Compound & Symmetry & System & Theory & Remark & Calculated direct band gap [eV] & experiment \\
\hline
Ge$_2$As$_2$STe$_4$ & R3m & - & HSE06 & - & 0.643 & - \\
tetragonal perovskite strontium hafnate & - & -1.5% biaxial strain in the (001) plane & LDA & - & 4.147 & SrHfO3 (Pnma): band gap = 6.1 eV (film, spectroscopic ellipsometry) \\
orthorhombic cesium lead bromide & - & +1.2% biaxial strain in the (001) plane & PBE & - & 2.934 & - \\
InAlO$_3$ & Imma & +2% biaxial strain in the (010) plane & PBE+D3(BJ) & - & 1.515 & - \\
BaO & P4/nmm & - & HSE06@PBE & - & 4.980 & BaO (NaCl type, Fm-3m): smallest direct gap = 3.98 eV (single crystal, 2 K, direct gap at X point) \\
MgSnO$_2$ & Pm & - & HSE06@PBE & - & 2.902 & - \\
Ga$_5$AlN$_6$ & Cm & - & HSE06@PBE & - & 3.560 & - \\
NaCl-type strontium sulfide & - & +3% uniaxial strain along [001] & GW (G₀W₀@PBEsol) & - & 4.487 & unstrained SrS (NaCl structure, Fm-3m): smallest direct gap = 4.83 eV (2 K, at X) \\
KMgSb & P4/nmm & - & GW (G₀W₀@PBE) & - & 1.962 & - \\
BaSrCaMgGe$_2$O$_8$ & P3m1 & - & HSE06@PBE & - & 5.350 & - \\
ordered Hf$_{0.5}$Zr$_{0.25}$Ti$_{0.25}$O$_2$ & P2 & -0.8% uniaxial strain along [001] & r2SCAN & - & 3.442 & - \\
Sr$_2$HfSnO$_6$ & I4/m & +3% biaxial strain in the (001) plane & HSE06@PBE & - & 5.529 & - \\
Si$_3$GeN$_4$SeO & P1 & +1.5% biaxial strain in the (100) plane, other dimensions held & revTPSS & - & 3.792 & - \\
clinocervantite (antimony tetroxide) & - & +3% uniaxial strain along [100], other dimensions held & HSE06@PBE & - & 3.214 & unstrained SbO2 (Pna21): band gap = 3.26 eV (powder, UV-vis absorption at room temperature) \\
ZnSnPbBr6 & P312 & at 8 GPa & PBEsol & - & 0.674 & - \\
TiSnS$_3$Se & P3m1 & - & HSE06 & doubtful: the step to a band edge, which was taken from another method's bands, may not hold here & 0.870 & - \\
Na$_{12}$Au$_2$CuAgO$_8$ & Amm2 & -1% biaxial strain in the (001) plane & PBE & - & 1.490 & - \\
α-quartz GeO2 & P3221 & - & PBE0 & - & 6.153 & band gap = 6.6 eV (hexagonal, quartz type) \\
ZrI4 & P2/c & - & LDA & - & 1.676 & - \\
Ca3AsBr3 & Pm-3m & - & LDA & - & 1.496 & - \\
ordered Mg$_{0.5}$Zn$_{0.5}$O & P3m1 & -1.5% biaxial strain in the (0001) plane & PBEsol+D3(BJ) & - & 1.852 & Mg0.5Zn0.5O (alloy, P63mc): band gap = 4.5 eV (film) \\
Y$_2$ScAlO$_6$ & P$\bar{6}$m2 & +1% biaxial strain in the (0001) plane, other dimensions held & HSEsol & - & 4.816 & - \\
ordered SnS$_{0.75}$Se$_{1.25}$ & Cm & +2% biaxial strain in the (100) plane & HSEsol & - & 1.122 & - \\
Al8Te2Se3S3 & Cm & - & PBE0@PBE & - & 2.607 & - \\
BiSc5Se2Te7 & - & sheet & PBEsol & - & 0.480 & - \\
K$_2$BaSi$_4$ & Ima2 & - & r2SCAN+D3(BJ) & - & 1.517 & - \\
zinc-blende CdTe & F-43m & - & B3PW91 & - & 1.847 & band gap = 1.5 eV (bulk) \\
ScAlN2 & C2/m & +1.6% biaxial strain in the (010) plane, other dimensions held & B3LYP & - & 3.316 & - \\
ordered Mg$_{0.625}$Hg$_{0.375}$S$_{0.5}$Se$_{0.5}$ & R3m & +1.5% biaxial strain in the (0001) plane & PBE & doubtful: the gap is so narrow that the bands may be crossed or inverted & 0.110 & - \\
beta-copper(I) chloride & - & - & PBE+D3 & - & 0.621 & CuCl (F-43m): band gap = 3.4 eV \\
ordered Sc$_{0.4}$In$_{0.2}$Al$_{0.4}$N & Immm & - & vdW-DF-cx & - & 1.554 & - \\
GeSi$_2$O$_6$ & C222 & at 6 GPa & PBE+D3(BJ) & - & 4.729 & - \\